First-principles data

1. La2Ni2SiP (P-6m2): HSE atomic volume 20 Å3/atom
2. CsKCdO2 (C2/m): GGA-PBEsol E_f -1.1 eV per atom
3. Na3Au2I (P4/mmm): SevenNet-0 (machine-learned potential) (remark: without LO-TO splitting) highest phonon wavenumber at q = 0 (without LO–TO splitting) 157 cm-1
4. RbLiBr2 (Immm), at 4.5 gigapascals: WC atomic volume 26 Å3/atom [lab value: RbLiBr2 (Cmcm) at ambient pressure: volume = 31.56 Å³/atom (diffraction)]
5. CaPbF6 (Fm-3m), at 4 gigapascals: GGA-PBEsol lowest zone-center optical phonon frequency (negative if imaginary) -81.64 cm-1, orientationally averaged electronic relative permittivity εr,∞ 2.098, mean long-wavelength refractive index 1.448, Δn (ne − no) 0.000
6. In7P2Sb5 (R3m): PET-MAD-S 1.6+D3(BJ) (machine-learned potential) (remark: without LO-TO splitting) highest phonon wavenumber at q = 0 (without LO–TO splitting) 312 cm-1
7. ZrVCu2Ge4 (P4mm): DFT-LDA (remark: doubtful: it includes the strain energy of another functional's geometry) E_f -0.4 eV per atom
8. BaLaN (P4/nmm): HSE12s (remark: doubtful: differences from other cells or methods may come from unequal k-meshes, smearings or other settings) lowest zone-center optical phonon frequency (negative if imaginary) 23.75 cm-1
9. B1 ZnO, -1% strain applied along the [001] axis: r2SCAN50 calculated electronic band gap 6.6 eV [lab value: unstrained ZnO (hexagonal): band gap = 3.2 eV (300 K, direct)]
10. Zn2Pt5Cu (I4/mmm): GGA-PBEsol E_f -0.3 eV per atom
11. ZrAlC2 (P4/mmm): GGA-PBEsol K0 199 GPa
12. Na3Ag3Sb2 (R-3m): rev-vdW-DF2 E_f -0.2 eV per atom
13. SrZn2AlGe (I4mm): r²SCAN average DOS within approximately ±0.2 eV of the Fermi level 0.228 states/eV per atom, isotropically averaged Drude plasma energy 4.620 eV, ab-plane unscreened plasma frequency 5.191 eV, c-axis Drude plasma frequency 3.184 eV, ρ × λ (directional average) 20.68 10⁻¹⁶ Ω m², ρ0λ within the basal plane 17.12 10⁻¹⁶ Ω m²
14. KRbGa2F6 (P1): GGA-PBEsol (remark: doubtful) direction-averaged hole mass mh (harmonic mean) 5.059 mₑ
15. HfSiGe2O8 (Cmmm): r²SCAN effective mass of electrons 0.36 mₑ
16. Sc2BiSbSe4Te2 (Cm): HSE06+D3(BJ) calculated electronic band gap 0.9 eV